Task: estimate the AM05 result for Au2PdPt (space group No. 187) (3 + 3 superlattice) (remark: doubtful: it includes the strain energy of another functional's geometry).
Answer: energy of formation 0.04 eV per atom

Task: estimate the MS2 result for kesterite Cu2ZnSnSe4 (space group I-4) (remark: doubtful: it includes the strain energy of another functional's geometry).
Answer: energy of formation -0.33 eV per atom
Measurements on it find a formation enthalpy of -392 kJ/mol (calorimetry of direct synthesis from the elements).

Q: What does DFT (r2SCAN) give for ordered Mo0.25W0.75 (space group No. 166)?
A: The energy of formation is 0.00 eV per atom.

Q: What does DFT (PBE) give for HfN2Ti2Zr (space group No. 6) (1 + 1 superlattice)?
A: The energy of formation is -1.22 eV per atom.

Task: estimate the DFT (r2SCAN) result for CoFePt (space group No. 107) (remark: doubtful: it includes the strain energy of another functional's geometry).
Answer: energy of formation -0.15 eV per atom

Task: estimate the DFT (PBE) result for NaBiTeSe (space group P3m1) (3 + 3 superlattice).
Answer: energy of formation -0.49 eV per atom

Task: estimate the RPBE result for Fe4PdRu (space group No. 65) (1 + 1 superlattice) (remark: doubtful: it includes the strain energy of another functional's geometry).
Answer: energy of formation 0.07 eV per atom

Q: What does rev-vdW-DF2 give for a sheet of WTe2?
A: The energy of formation is 0.02 eV per atom.

Q: What does DFT (LDA) give for Sn2Pb2S2SeTe (space group Pm) (4 + 4 superlattice) (remark: doubtful: it includes the strain energy of another functional's geometry)?
A: The energy of formation is -0.43 eV per atom.

Task: estimate the WC result for AsIn4P2Sb (space group No. 115) (2 + 2 superlattice) (remark: doubtful: it includes the strain energy of another functional's geometry).
Answer: energy of formation -0.15 eV per atom

Q: What does PET-OMat-S (machine-learned potential) give for TiWCo4Al2 (space group P4/mmm) (2 + 2 superlattice)?
A: The energy of formation is -0.33 eV per atom.

Q: What does DFT (PBEsol) give for CuO3Ta (space group No. 167)?
A: The energy of formation is -2.06 eV per atom.

Task: estimate the DFT (r2SCAN) result for H2LaO4Y (space group No. 6) (1 + 1 superlattice).
Answer: energy of formation -2.85 eV per atom

Q: What does DFT (PBE) give for Al2GeSiY2 (space group No. 12) (2 + 2 superlattice)?
A: The energy of formation is -0.66 eV per atom.

Q: What does DFT (PBEsol) give for HfTiNb2N4 (space group P2/m)?
A: The energy of formation is -1.60 eV per atom.

Q: What does WC give for ordered In0.5Ga0.5Sb (space group No. 156) (3 + 3 superlattice) (remark: doubtful: it includes the strain energy of another functional's geometry)?
A: The energy of formation is -0.07 eV per atom.

Task: estimate the DFT (PBEsol) result for CrMoNi6 (space group No. 25) (1 + 1 superlattice) (remark: doubtful: it includes the strain energy of another functional's geometry).
Answer: energy of formation -0.04 eV per atom

Task: estimate the PET-OMAD-S (machine-learned potential) result for Ge4LaSr (space group No. 191) (2 + 2 superlattice).
Answer: energy of formation -0.59 eV per atom

Q: What does DFT (r2SCAN) give for GaSiSr (space group No. 51) (1 + 1 superlattice)?
A: The energy of formation is -0.50 eV per atom.

Q: What does PBE+D3(BJ) give for PbSiSnGe (space group Pm) (1 + 1 superlattice) (remark: doubtful: it includes the strain energy of another functional's geometry)?
A: The energy of formation is 0.26 eV per atom.

Q: What does MACE-MPA-0 (machine-learned potential) give for AsGa2In2P2Sb (space group No. 25) (3 + 3 superlattice)?
A: The energy of formation is -0.23 eV per atom.

Q: What does DFT (LDA) give for C2Hf3N2Zr3 (space group No. 6) (1 + 1 superlattice)?
A: The energy of formation is -1.29 eV per atom.

Task: estimate the DFT (PBEsol) result for Cd3SSe2TeZn (space group No. 6) (3 + 3 superlattice) (remark: doubtful: the cells may differ in a second way, such as a distortion that only some of them made, so their differences needn't come from the stated change).
Answer: energy of formation -0.54 eV per atom

Task: estimate the PET-MAD-S 1.6 (machine-learned potential) result for ZrTaGe2Si2 (space group C2) (1 + 1 superlattice).
Answer: energy of formation -0.41 eV per atom

Q: What does DFT (PBEsol) give for Y2MnNiCo2 (space group Pmma) (1 + 1 superlattice)?
A: The energy of formation is -0.18 eV per atom.

Task: estimate the PET-MAD-S 1.6 (machine-learned potential) result for AsMg3Sb (space group No. 10) (1 + 1 superlattice).
Answer: energy of formation -0.61 eV per atom

Q: What does PBEsol+D3 give for Al3As2Ga3P4 (space group No. 8) (2 + 2 superlattice)?
A: The energy of formation is -0.43 eV per atom.

Q: What does DFT (r2SCAN) give for CoNiCu2 (space group P3m1) (remark: doubtful: it includes the strain energy of another functional's geometry)?
A: The energy of formation is 0.06 eV per atom.

Q: What does PET-OMAD-S (machine-learned potential) give for TiVMo (space group Imma)?
A: The energy of formation is 0.26 eV per atom.

Task: estimate the PET-OMat-S (machine-learned potential) result for C15 Pd2Sr.
Answer: energy of formation -0.64 eV per atom

Q: What does DFT (PBE) give for AgCuS4Ta2 (space group No. 156) (2 + 2 superlattice)?
A: The energy of formation is -0.74 eV per atom.

Q: What does rVV10 give for Mo2NbS8Ta (space group No. 6) (1 + 1 superlattice)?
A: The energy of formation is -1.06 eV per atom.